Simulation summary

HfSn2 in P6222
functional: linear response in r2SCAN
electron-phonon coupling constant λ: 0.36

ZrNbSi in Pnma, orthorhombic
functional: linear response in r2SCAN
electron-phonon coupling constant λ: 0.32

LiSc3S4 in Cmmm, orthorhombic
functional: linear response in r2SCAN
electron-phonon coupling constant λ: 0.41

ordered Zr0.25Ti0.75N in Cmmm, orthorhombic
functional: linear response in r2SCAN
electron-phonon coupling constant λ: 0.82

Mg3Ni2Ga in Fd-3m
functional: linear response in r2SCAN
electron-phonon coupling constant λ: 0.19

Zr in Fm-3m
functional: linear response in PBEsol
electron-phonon coupling constant λ: 1.27
experiment: Zr (hcp, P63/mmc): electron–phonon coupling constant 0.41

Sc3MgRu2 in P4/mmm, tetragonal
functional: linear response in r2SCAN
electron-phonon coupling constant λ: 0.24

Y3ZnS2 in Cmcm, orthorhombic, spin-orbit: if heavy
functional: linear response in r2SCAN
electron-phonon coupling constant λ: 0.55

A15 Mo3Ge in Pm-3n
functional: linear response in r2SCAN
electron-phonon coupling constant λ: 0.47
experiment: electron–phonon coupling constant 0.46 (A15, by McMillan's formula, disordered sample, residual resistivity about 45 uohm cm, mu*=0.1)

Sc3GeN2 in P63/mmc, hexagonal
functional: linear response in r2SCAN
electron-phonon coupling constant λ: 0.41

CuCd2 in Fddd, orthorhombic
functional: linear response in r2SCAN
electron-phonon coupling constant λ: 0.36

Sc2MgO in R-3m, rhombohedral
functional: linear response in r2SCAN
electron-phonon coupling constant λ: 0.42

La3Au8Al3 in Immm
functional: linear response in r2SCAN
electron-phonon coupling constant λ: 0.54

4H hexagonal silver
functional: linear response in r2SCAN
electron-phonon coupling constant λ: 0.15
experiment: Ag (Fm-3m): electron–phonon coupling constant 0.11 (tunnelling)

ScHfSn in P63/mmc, hexagonal
functional: linear response in PBEsol
electron-phonon coupling constant λ: 0.67

Y3Pd20P6 in Fm-3m
functional: linear response in r2SCAN
electron-phonon coupling constant λ: 0.52

Y4P3Se in I4/mmm, tetragonal
functional: linear response in r2SCAN
electron-phonon coupling constant λ: 0.18

ordered Zr0.8Ti0.2N in I4/m, tetragonal
functional: linear response in r2SCAN
electron-phonon coupling constant λ: 0.978

CaCu4P2 in P21/c, monoclinic, spin-orbit: if heavy
functional: linear response in r2SCAN
electron-phonon coupling constant λ: 0.35

BiSc3Se2 in C2/c
functional: linear response in r2SCAN
electron-phonon coupling constant λ: 0.55

ordered ScMg0.5Zn1.5 in P4/mmm, tetragonal, spin-orbit: if heavy
functional: linear response in r2SCAN
electron-phonon coupling constant λ: 0.32

vanadium aluminum carbide MAX phase in P63/mmc, hexagonal
functional: linear response in r2SCAN
electron-phonon coupling constant λ: 0.35

pyrite-type copper diselenide
functional: linear response in PBEsol
electron-phonon coupling constant λ: 0.66

Ca2PdCu2 in Immm, orthorhombic
functional: linear response in r2SCAN
electron-phonon coupling constant λ: 0.25

NaCl-type lanthanum monoxide
functional: linear response in r2SCAN
electron-phonon coupling constant λ: 1.12
experiment: electron–phonon coupling constant 0.68 (polycrystal, by McMillan's formula, McMillan equation)

BaSmAl4 in F-43m, cubic
functional: linear response in r2SCAN
electron-phonon coupling constant λ: 0.50

Sc4CO in Imma, orthorhombic
functional: linear response in r2SCAN
electron-phonon coupling constant λ: 0.34

Ti3NbC in C2/m, monoclinic
functional: linear response in r2SCAN
electron-phonon coupling constant λ: 0.68

Pd2CuSi4 in R-3m
functional: linear response in PBEsol
electron-phonon coupling constant λ: 0.90

NiAs-type titanium arsenide
functional: linear response in r2SCAN
electron-phonon coupling constant λ: 0.33

Sc3MgN in Pm-3m
functional: linear response in PBEsol
electron-phonon coupling constant λ: 0.48

CaCoSi2 in P21/m, monoclinic
functional: linear response in r2SCAN
electron-phonon coupling constant λ: 0.24